| Formula | Space group | Case | Theory | Remark | Result | expt. |
|---|---|---|---|---|---|---|
| MoGaO4 | Cmmm, #65 | - | PBEsol | without LO-TO splitting | highest zone-center phonon frequency 812 cm⁻¹ | - |
| ZnAg2SiTe4 | I-42m, #121 | - | PBEsol | - | shear modulus (Hill average) 16.60 GPa; Young's modulus (Hill average) 44.87 GPa; elastic constant C11 62.57 GPa; elastic constant C12 41.74 GPa; elastic constant C13 44.11 GPa; elastic constant C33 67.92 GPa | - |
| Zr5Mo | C2/m, #12 | +2.4% biaxial strain in (001), no Poisson relaxation | r2SCAN+D3(BJ)-ATM | - | calculated band gap 0.00 eV | - |
| zinc blende HgSe | - | -0.5% [111] uniaxial strain | N12 | - | energy relative to the unstrained cell 0.148 meV/atom; uniaxial stress, positive in tension -0.281 GPa | - |
| KMg2BO3Br2 | R32, #155 | - | r2SCAN+D3(BJ) | - | mean electron effective mass 0.45 electron masses | - |
| LaNiGe | P4/nmm, #129 | - | PBEsol | - | Drude plasma energy (mean over directions) 3.235 eV; Drude plasma energy (in the basal plane) 3.309 eV; Drude plasma energy (along c) 3.080 eV; resistivity times mean free path, ρλ (mean over directions) 16.35 10⁻¹⁶ Ω m²; resistivity times mean free path, ρλ (in the basal plane) 15.77 10⁻¹⁶ Ω m²; resistivity times mean free path, ρλ (along c) 17.65 10⁻¹⁶ Ω m² | - |
| cubic ZnTe | - | +1% [111] uniaxial strain | PBEsol | without LO-TO splitting | highest zone-center phonon frequency 180 cm⁻¹ | unstrained ZnTe (zinc blende, F-43m): highest zone-centre phonon 177 cm⁻¹ (single crystal, 300 K, off-resonance Raman) |
| AlInTeS5 | P1, #1 | cell parameters taken from InGaTeS5 | PET-MAD-S 1.6 (machine-learned potential) | - | lowest optical phonon at the zone centre (negative if imaginary) 53.26 cm⁻¹ | - |
| RbKAu2SeS | Amm2, #38 | biaxial ε∥ = +0.5%, (001) plane | SCAN+rVV10 | - | volume 29.5 Å³ per atom | - |
| Ca2MgSe3 | P-3m1 | - | PET-OMAD-S (machine-learned potential) | - | volume 23.5 Å³ per atom | - |
| chalcopyrite ZnSiAs2 | - | under 2 GPa pressure | MACE-MPA-0 (machine-learned potential) | - | lowest optical phonon at the zone centre (negative if imaginary) 72.67 cm⁻¹ | - |
| wurtzite BAs | P63mc | at 16 GPa | PBEsol | - | static dielectric constant 9.7 | - |